First-principles data

| Crystal | Functional | Mean atomic volume [Å^3/atom] | measured |
|---|---|---|---|
| CuAl2-type Ta2Ni | PET-MAD-S 1.6 (machine-learned potential) | 15 | volume 15.69 Å³/atom (diffraction) |